DFT results

| compound | space group | system | theory | calculated band gap [eV] | expt. |
|---|---|---|---|---|---|
| Pt₃Ru₅ | P6̄m2 | (0001)-plane biaxial strain: +1% | PBEsol | 0.00 | - |
| tantalum(V) oxide | Cmmm | - | GW (G₀W₀@PBE) | 3.35 | Ta2O5 (Amm2): band gap = 4.0 eV (powder, diffuse reflectance) |
| MoTiCa₂O₆ | Fm3̄m | - | r²SCAN | 0.00 | - |
| beta-Si3N4 | P63/m | +0.5% biaxial strain in the (10-10) plane | GFN1-xTB (tight binding) | 4.88 | unstrained Si3N4 (amorphous): band gap = 5.0 eV (stoichiometric) |
| Zn2SiO4 | I-42d | +1.5% biaxial strain in the (001) plane | HSE06@PBE | 4.60 | unstrained Zn2SiO4 (willemite, R-3): band gap = 5.4 eV |
| CaMg₂AsBi | P3m1 | - | HSE06@PBE | 1.20 | - |
| NbRu | P4/mmm | +0.5% uniaxial strain along [110] | r²SCAN | 0.00 | - |
| AlYSi₂O₇ | C2 | - | HSE06 | 6.60 | - |